First-principles data

PbSbAsO6 [P-31c, No. 163], under biaxial strain of -1.2% in the (0001) plane by HSE06@PBE → calculated E_gap 3.4 eV
Au2Pb [Fd-3m, No. 227], under biaxial strain of +1% in the (001) plane by PET-OMat-S (machine-learned potential) → volume per atom 22 A^3/atom [lab value: unstrained Au2Pb (Fd-3m): volume = 20.75 Å³/atom (diffraction)]
LaNbSe4 [I41/a, No. 88], under biaxial strain of -3% in the (001) plane by HSE06@PBE → calculated smallest direct gap 1.792 eV
ilmenite-type ZnTiO3 by r²SCAN → volume per atom 10 A^3/atom
RbFePBr [Cc, No. 9], +1% [001] uniaxial strain by GGA-PBE (remark: doubtful) → volume per atom 29 A^3/atom
ordered Sn0.75Si0.25O2 [Immm, No. 71], under biaxial strain of +0.75% in the (001) plane by revPBE → electron band mass 0.22 m0
TiSnS3Se [P3m1, No. 156], under biaxial strain of -4.5% in the (0001) plane by LDA → volume per atom 19 A^3/atom
Ti2CoCu [P4mm, No. 99] by AM05 → volume per atom 13 A^3/atom
NaSrTa2O6 [Cmmm], +2% biaxial strain in the (001) plane by GGA-PBEsol (remark: doubtful) → total energy per atom referenced to zero strain 9.958 meV per atom, mean biaxial stress (tension positive) 6.943 GPa
ordered Ta0.5Nb0.5Co3 [P4/mmm, No. 123], pressure: 12 GPa by GGA-PBE → lattice constant a 3.583 angstrom, c-axis lattice parameter 7.167 angstrom, crystal density 11.32 g/cm^3, average nearest-neighbor distance 2.531 angstrom, min. Ta–1NN distance 2.534 angstrom, distance from tantalum to the furthest atom in its first coordination sphere 2.538 angstrom
WAl5 [P6322, No. 182] by LDA (remark: doubtful: it includes the strain energy of another functional's geometry) → formation energy from the elements -0.2 eV/atom
VCr2O6 [P42/mnm] by PBE+U → volume per atom 10 A^3/atom